DFT results

According to SevenNet-0 (machine-learned potential), Mg₃ZnO₄ (space group Cmmm) has a formation energy of -2.39 eV per atom.
At the DFT-r2SCAN level, Pt₂BeSi (space group Fm-3m) (on the lattice of Pt2BeGa) shows a density of states within about 0.2 eV of the Fermi level of 0.416 states/eV per atom and a mean Fermi velocity of 7.956 10⁵ m/s.
According to SevenNet-l3i5 (machine-learned potential), Ga₆PAs₅ (space group P3m1) has a shear modulus (Hill average) of 30.97 GPa, a Young's modulus (Hill average) of 79.68 GPa, an elastic constant C11 of 108.5 GPa, an elastic constant C12 of 42.39 GPa, an elastic constant C13 of 35.57 GPa and an elastic constant C33 of 115.5 GPa.
According to DFT-PBEsol, an isolated sheet of Fe₂SbPSe₆ (+1.5% biaxial strain in its plane) has a mean distance to the nearest neighbour of 2.334 Å, a height between the outermost atoms of 3.276 Å, a shortest distance from Sb to its first shell of neighbours of 2.584 Å and a longest distance from Sb to its first shell of neighbours of 2.743 Å.
At the MACE-MPA-0 (machine-learned potential) level, SnSiGe₂ (space group P6₃mc) shows a volume of 25.6 Å³ per atom.
At the DFT-PBEsol level, R-phase BiFeO₃ (+2.4% biaxial strain in the (0001) plane) (remark: doubtful) shows an energy relative to the unstrained cell of 12.43 meV/atom.
According to r²SCANh, InGa4AlP6 (space group P3m1) (on the lattice of InGa4AlAs6) has a calculated smallest direct gap of 1.516 eV.
According to DFT-PBEsol, MgZn₂O₃ (space group Cmc2₁) (-3% uniaxial strain along [010], other dimensions held) has a calculated band gap of 1.49 eV. Experiment gives MgZn2O3 (alloy, P63mc) a band gap of 3.99 eV (film, optical transmission).